r²SCAN run on Mg6TiO8 [No. 225] finished: average volume per atom = 10.0 Å³ per atom
r2SCAN+rVV10 run on BaCa7N4 [No. 11] finished: average volume per atom = 23.9 Å³ per atom
r2SCAN+U run on CoTiSbO6 [No. 35] finished: average volume per atom = 10.3 Å³ per atom
r²SCAN run on AcTcGe3 [No. 223] finished: average volume per atom = 20.7 Å³ per atom
r²SCAN run on Hf4Zr3TiO16 [No. 1] finished: average volume per atom = 11.1 Å³ per atom
HSE06 run on KGaSe2 [No. 140] finished: average volume per atom = 26.9 Å³ per atom
HSE06+D3 run on gallium monoiodide [No. 63] finished: average volume per atom = 29.4 Å³ per atom
r²SCAN run on Sc4InN5 [No. 166] finished: average volume per atom = 11.6 Å³ per atom
r2SCAN+rVV10 run on Cs2RuRh3Sb4 [No. 8] finished: average volume per atom = 27.6 Å³ per atom
r²SCAN run on ZnS [P63/mmc] finished: average volume per atom = 19.9 Å³ per atom; vs observed: ZnS (P63mc): volume = 19.81 Å³/atom (diffraction)
r2SCAN+rVV10 run on Li3Ba3Sm2ScO9 [C2221] finished: average volume per atom = 14.4 Å³ per atom
PBEsol run on Y5TaN6 [C2/m] finished: average volume per atom = 13.3 Å³ per atom
r²SCAN run on Mn3Ti2N5 [No. 139] finished: average volume per atom = 9.4 Å³ per atom
r²SCAN run on Co3NiAlSi3 [No. 1] finished: average volume per atom = 10.9 Å³ per atom
HSE06+D3 run on Hg2SO3F4 [No. 14] finished: average volume per atom = 14.0 Å³ per atom
r²SCAN run on Pb2ScHf6N6 [R-3m] finished: average volume per atom = 14.9 Å³ per atom